Computed values

Formula; Symmetry; Case; Theory; Remark; Result; experiment
hexagonal FeGe; P6/mmm; -; GGA-PBE; -; "a 4.960 Å; c-axis lattice parameter 4.057 Å"; a = 4.983, c = 4.049 Å (B35 (CoSn-type) kagome, above CDW transition, single crystal, 150 K, synchrotron single-crystal XRD)
B1 LiH; -; -; BLYP; -; "longitudinal sound speed 10.4 km s⁻¹; transverse acoustic velocity 6.96 km s⁻¹; ΘD 1113 K"; longitudinal speed of sound = 10.67 km/s (polycrystal, 298 K, 6Li isotope, ultrasound), transverse speed of sound = 6.7 km/s (polycrystal, 298 K, 7Li isotope, shock waves), Debye temperature = 953 K (0 to 300 K, calorimetric, 7Li isotope, average over 0-300 K)
Er2CdS4; Fd-3m; on the r2SCAN structure; r2SCANh; 4f levels left out; calculated band gap 2.16 eV; band gap = 1.8 eV (spinel)
CrYO4; I4_1/amd, tetragonal; -; PBE+U; -; formation energy -2.78 eV atom⁻¹; -